Crystal; Space group; System; Theory; Remark; Result; experiment
cubic OsMn; Pm-3m; -; DFT (r2SCAN); -; compression modulus 260 GPa; -
orthorhombic Mo₃Ti₃B₄; Amm2; (102) face; DFT (r2SCAN); -; surface energy σ 3.31 J/m2; -
mohite (dicopper tin trisulfide); -; anion: S; r2SCAN+rVV10; -; hydrolysis energy (forming H₂S) 0.07 eV per H₂O; -
tetragonal ZnAg₂SiTe₄; I-42m; -; DFT (r2SCAN); -; "calculated density 5.68 g/cc; energy above the convex hull of competing phases 26 meV per atom; cohesive energy per atom 2.82 eV/atom"; -
orthorhombic AuNb; Pmmn; -; DFT (r2SCAN); -; "slope of wavenumber versus pressure for the highest mode at the Brillouin zone centre 2.02 cm⁻¹ per GPa; Grüneisen constant of the highest-wavenumber vibration at the Brillouin zone centre 1.70; Raman pressure coefficient ∂ω/∂p (highest-frequency Raman line) 2.02 cm⁻¹ per GPa; smallest zone-centre mode Grüneisen parameter γi (ω > 50 cm⁻¹) 1.70; hydrostatic bulk modulus 189 GPa; ω_max(Γ) without LO-TO splitting 224 1/cm"; -
orthorhombic Ti₄BN₂; Cmcm; (130) face; DFT (r2SCAN); -; work function Φ 3.78 eV; -
orthorhombic Ni₈Sr₂P; Amm2; (010) face; DFT (r2SCAN); -; surface energy σ 1.29 J/m2; -
orthorhombic CuCoMnGe₂; Pmma; -; DFT-PBEsol; -; "shear modulus G 88 GPa; modulus of elasticity 223 GPa"; -
tetragonal manganese distannide; I4/mcm; -; DFT (r2SCAN); -; mean atomic volume 21.1 Å³/atom; volume 20.13 Å³/atom (diffraction)
tetragonal Gd₄Te₇; P-42m; -; DFT (r2SCAN); -; mean atomic volume 31.0 Å³/atom; -
Fe3O4; Cmcm; -; PBEsol+DMFT at 600 K; -; share of the density of states projected onto magnetic ions at the poorer gap edge in dynamical mean-field theory (0 if there is no gap or a wide band sets it) 29 %; -
rhombohedral In₃Au₂Li₃; R3m; (01-12) face; r2SCAN+rVV10; -; surface energy σ 0.83 J/m2; -
hexagonal PdV₂N; P6₃/mmc; (20-21) face; DFT (r2SCAN); -; surface energy σ 2.15 J/m2; -
triclinic Li₂Rb₂SiO₄; P-1; -; hybrid DFT (HSE06); -; calculated band gap 5.73 eV; -
triclinic RuZnLaBaO₆; P1; (1-10) face; DFT (r2SCAN); may be polar; surface energy σ 1.16 J/m2; -
tetragonal Ni₃Fe₂; I4/mmm; element: N; DFT (r2SCAN); -; "average binding energy per N atom in the voids -0.35 eV; relative volume change on filling with nitrogen 25.7 %; ΔE vs. competing phases (N-filled host) 160 meV per atom; unsigned volume change on nitrogen uptake, per atom taken up 7.08 Å3"; -
orthorhombic Hf₂LiH₆; Immm; -; derived from the RPA on formation and cohesion (on r2SCAN's orbitals); -; ΔEf per H atom (RPA) -0.623 eV; -
zinc-blende aluminum arsenide; -; -; HSE06, with r2SCAN's spin-orbit correction; -; calculated absorber band gap in the cell 2.00 eV; band gap 2.15 eV (300 K)
Ag2MgSnSe4; I-42m; (001) surface; r2SCAN+rVV10; may be polar; surface energy σ 1.02 J/m2; -
triclinic BGGSe; P1; gap: HSE06, wavelength: 589, thickness: 500; DFT (r2SCAN); -; calculated Kane energy EP of the lowest direct interband transition 2.96 eV; -
tetragonal FeRh₂Ge; I4/mmm; -; DFT (r2SCAN); -; net magnetization 1.03 Bohr magnetons per atom; FeRh2Ge (phase not stated): saturation moment per atom 0.547 μB (77 K, in 3 kOe)
cubic Fe₂Ta₄N; Fd-3m; -; DFT (r2SCAN); -; "largest atomic magnetic moment 2.37 μ_B; magnetisation μ0M 0.54 T; abs(P(EF)) 4 %; ferromagnetic stabilization energy relative to the lowest competing magnetic order 30 meV per magnetic atom"; -
triclinic CuGd₃O₆; P-1; -; r2SCANh; -; "Eg (r2SCANh) 1.77 eV; offset of the lowest direct bandgap above the fundamental bandgap with the r2SCANh hybrid functional 0.34 eV"; -
MgO; Fm-3m; -; diffusion Monte Carlo on cohesion (with LDA's fixed nodes); -; DMC atomization energy per atom 5.14 eV/atom; cohesive energy 1000 kJ/mol